1. tetragonal Al3 As2 Cu1 Se2 (P-4m2), substitutional S impurity at the As site (S_As), 1/8 substitution: MS0 (remark: doubtful: it includes the strain energy of another functional's geometry) substitution energy 0.73 eV
2. As1 Ga2 In2 P3, (11-20)-oriented slab, around 10 Å in thickness, indices relative to the ordered structure's axes, outermost As exchanged for N: HSE06 calculated E_g (direct) 1.895 eV
3. tetragonal Ca1 Ga2 Ge1 Pd1(100) surface (I4mm), 8.2 Å thick: PBEsol+SOC (remark: doubtful: it includes the strain energy of another functional's geometry) surface energy σ 1.00 J/m^2
4. monoclinic Au1 Li1 P2 (C2/m), substitutional Cd impurity at the Au site (Cd_Au), 1/12 substitution: r²SCAN (remark: doubtful) substitution energy 0.76 eV
5. monoclinic Mo3 Nb1 S3 Se5 (Cm), neutral vacancy on the Se sublattice (V_Se) (site 5 of 5), 24-site supercell: LDA electronic DOS in a window of about ±0.4 eV centered on the Fermi energy 0.435 states/eV per atom
6. monoclinic ordered In0.75Ga0.25S (Cm): MACE-MPA-0+D3(BJ) (machine-learned potential) enthalpy of formation -0.62 eV per atom
7. ζ-Nb2O5, substitutional Gd impurity at the Nb site (Gd_Nb), 1/8 substitution: HLE17 total spin magnetic moment of the cell 9 Bohr magnetons, maximum atom-resolved spin moment 6.651 Bohr magnetons
8. La3CuSnSe7 (P63), Bi substituting for Se (site 1 of 3), 1 in 14: HSE06 calculated largest gap near E_F 1.432 eV, calculated energy of the lowest unoccupied state relative to the highest occupied state 0.000 eV, total spin magnetic moment of the cell 1 Bohr magnetons, maximum atom-resolved spin moment 0.298 Bohr magnetons
9. cubic In1 Pt1 Zr1(110) surface (F-43m), 6.7 Å thick: r²SCAN+SOC electronic DOS in a window of about ±0.2 eV centered on the Fermi energy 1.205 states/eV per atom
10. tetragonal Ga1 Ru5 Ti4 (P4/mmm): r²SCAN+SOC electronic DOS in a window of about ±0.4 eV centered on the Fermi energy 0.274 states/eV per atom
11. alpha-CuGaO2: HSE06 calculated largest gap near E_F 2.406 eV, calculated energy of the lowest unoccupied state relative to the highest occupied state 2.406 eV; vs expt.: band gap 2.55 eV (powder, optical absorption)
12. tetragonal Pu1 Rh2 Si2 (I4/mmm), substitutional Ga impurity at the Si site (Ga_Si), 1/10 substitution: GAM (remark: not the ground state) electronic DOS in a window of about ±0.4 eV centered on the Fermi energy 1.474 states/eV per atom, electron spin polarization in an energy window around E_F 71.19 %, total spin magnetic moment of the cell 29.17 Bohr magnetons, maximum atom-resolved spin moment 5.334 Bohr magnetons
13. trigonal Ir1 Pt1 Sr6 (P-31c), neutral Sr-on-Pt antisite (Sr_Pt), 32-atom simulation cell, with respect to the elemental phases: MACE-MPA-0 (machine-learned potential) energy of formation 3.13 eV
14. Mg2ZrO4 (C2/m), (010) surface, 6.6 Å film: r²SCAN+rVV10 electron affinity 1.86 eV
15. Hf3ZnGa3 (C2/m), Ge substituting for Ga (next to 1 Ga, 5 Hf and 3 Zn), 1 in 18: r²SCAN substitution energy 0.02 eV
16. Cr2 V3 W6, (110)-oriented slab, approximately 8 Å thick, indexed in the unit cell of the ordered structure: PBEsol+DMFT largest long-lived d-shell local moment in the paramagnetic state 0.817 Bohr magnetons, largest instantaneous d-shell moment m_inst 2.319 Bohr magnetons, ratio of the quasiparticle effective mass to the band mass 1.260
17. monoclinic Ga1 In1 S2 Se1 (Cm): TM effective mass of electrons 0.20 mₑ
18. rhombohedral N2 V3(0001) surface (R-3c), 4.7 Å thick: r²SCAN surface energy σ 2.86 J/m^2
19. monoclinic Cu5 Pt1(001) surface (P2/m), 18.7 Å thick: PET-OMAD-S (machine-learned potential) surface energy σ 1.77 J/m^2
20. orthorhombic Ag1 Co1 F4 (Cmmm), substitutional Sn impurity at the Co site (Sn_Co), 1/4 substitution: r²SCANh (remark: not the ground state; doubtful) calculated largest gap near E_F 0.809 eV
21. monoclinic Au5 Cu4 Ga2(100) surface (C2/m), 8.5 Å thick: optB88-vdW electron work function 4.67 eV
22. orthorhombic Sb3 Sc4 Se1 (Cmmm), neutral interstitial Sc (Sc_i), 32-site supercell: GGA-PBEsol electronic DOS in a window of about ±0.4 eV centered on the Fermi energy 0.430 states/eV per atom
23. cubic O7 Si2 V2 (Fd-3m), substitutional F impurity at the O site (F_O) (next to 4 V), 1/28 substitution: GGA-PBEsol total spin magnetic moment of the cell 17 Bohr magnetons, maximum atom-resolved spin moment 1.744 Bohr magnetons
24. monoclinic Ge1 S2 Se2 Sn1 (P21/m), substitutional Ga impurity at the Sn site (Ga_Sn), 1/4 substitution: rVV10 (remark: doubtful: the moment doesn't fit the electron count, so bands are partly filled on this k-mesh) total spin magnetic moment of the cell 0.778 Bohr magnetons, maximum atom-resolved spin moment 0.176 Bohr magnetons
25. rhombohedral Bi3 In3 Se8 (R-3m): LDA (remark: doubtful: it includes the strain energy of another functional's geometry) enthalpy of formation -0.37 eV per atom
26. rhombohedral Cu1 La1 O3 (R-3c), substitutional Sc impurity at the La site (Sc_La), 1/8 substitution: MS1 (remark: doubtful: it includes the strain energy of another functional's geometry) substitution energy 1.21 eV
27. Pb3Sn2STe4 (R3m), (11-20) surface, 6.7 Å film: GGA-PBEsol ionisation energy 4.40 eV
28. tetragonal Co1 Mo1 Ti1 V1 (P4mm), substitutional Fe impurity at the Co site (Fe_Co), 1/8 substitution: r²SCAN (remark: doubtful) electronic DOS in a window of about ±0.4 eV centered on the Fermi energy 0.797 states/eV per atom, electron spin polarization in an energy window around E_F 15.34 %, total spin magnetic moment of the cell 4.621 Bohr magnetons, maximum atom-resolved spin moment 1.913 Bohr magnetons
29. tetragonal Pd2 Sb1 Ti1 (P4/mmm), substitutional As impurity at the Sb site (As_Sb), 1/8 substitution: HSE06 substitution energy 0.04 eV
30. tetragonal Pd3 Sc2 Y1(101) surface (P4/mmm), 9.4 Å thick: optB88-vdW electron work function 3.58 eV
31. orthorhombic Cd1 Ge1 In1 Se4 Tl1 (I222): rMS-RPBEl volume 28.9 Å3/atom
32. trigonal Hf2 In1 Ni4 Zn1(10-10) surface (P-3m1), 7.2 Å thick: r²SCAN electronic DOS in a window of about ±0.2 eV centered on the Fermi energy 0.536 states/eV per atom